Fe₂PtPd (Pmmm) / DFT (PBEsol) / formation energy -0.1 eV/atom
Hf₃TiO₈ (C222) / DFT (PBEsol) / formation energy -3.5 eV/atom
nickel hexathiohypodiphosphate (NiPS₃) (C2/m) / DFT-LDA (remark: not the ground state; doubtful: it includes the strain energy of another functional's geometry) / formation energy -0.4 eV/atom
LiSi₂N₃ (Cmc2₁) / DFT-LDA (remark: doubtful: it includes the strain energy of another functional's geometry) / formation energy -1.5 eV/atom
C49 titanium disilicide / SevenNet-l3i5 (machine-learned potential) / formation energy -0.6 eV/atom; vs experiment: TiSi2 (Fddd): formation enthalpy = -170 kJ/mol (give or take 0.029, by high-temperature calorimetry)
scacchite (manganous chloride) / SevenNet-l3i5 (machine-learned potential) (remark: not the ground state; doubtful: it includes the strain energy of another functional's geometry) / formation energy -1.1 eV/atom; vs experiment: formation enthalpy = -481.3 kJ/mol (hexagonal)
Tl₆Al₄Ga₂S₃Se₉ (Cm) / r2SCAN+D3(BJ) / formation energy -0.5 eV/atom
M'-type yttrium orthotantalate / DFT (PBEsol) / formation energy -3.3 eV/atom; vs experiment: formation enthalpy = -2067 kJ/mol (M' monoclinic, powder, 298 K, oxide melt solution calorimetry with literature oxide enthalpies)
Na₂MgMn₃O₈ (R3̄m) / r2SCAN meta-GGA (remark: doubtful: it includes the strain energy of another functional's geometry) / formation energy -2.1 eV/atom
cubic trisodium bismuthide / r2SCAN meta-GGA / formation energy -0.5 eV/atom; vs experiment: Na3Bi (hexagonal, P63/mmc): formation enthalpy = -45.5 kcal/mol, or -0.493 eV/atom (298 K)
In₆P₅As (R3) / PBE+D3(BJ) (remark: doubtful: it includes the strain energy of another functional's geometry) / formation energy -0.2 eV/atom
Ge₃SiO₈ (C2/m) / PBEsol+D3 / formation energy -2.0 eV/atom
Ge₂BiSbTe₅ (Cm) / r2SCAN meta-GGA (remark: doubtful: it includes the strain energy of another functional's geometry) / formation energy -0.1 eV/atom
ZrSnSe₄ (P2/m), sheet, 1 layer / DFT-LDA (remark: doubtful: it includes the strain energy of another functional's geometry) / formation energy -0.7 eV/atom
Cd₅S₂SeTe₂ (R3m) / DFT (PBE) (remark: doubtful: it includes the strain energy of another functional's geometry) / formation energy -0.6 eV/atom
Mo₂SSe₃ (P2/m) / PET-OMat-S+D3(BJ) (machine-learned potential) / formation energy -0.8 eV/atom
Mg3H2Cl4 (I4/mmm) / MACE-MPA-0 (machine-learned potential) / formation energy -1.3 eV/atom
InAlPAs (Pmn2₁) / r2SCAN meta-GGA / formation energy -0.5 eV/atom
Al₃AsPSb (C222₁) / DFT (PBEsol) / formation energy -0.3 eV/atom
tungsten diarsenide (WAs₂) (C2/m) / PET-MAD-S 1.6 (machine-learned potential) / formation energy -0.1 eV/atom
Li₄AgCuBi₂ (R3m) / SCAN (remark: doubtful: it includes the strain energy of another functional's geometry) / formation energy -0.4 eV/atom
theta-aluminum(III) oxide / revPBE (remark: doubtful: it includes the strain energy of another functional's geometry) / formation energy -2.8 eV/atom; vs experiment: Al2O3 (corundum (α), R-3c): formation enthalpy = -399.09 kcal/mol (298 K)
W₃MoS₂O₆ (Cm) / PBE+D3(BJ) / formation energy -1.6 eV/atom
Mg₄ZnO₅ (Immm) / DFT (PBEsol) / formation energy -2.5 eV/atom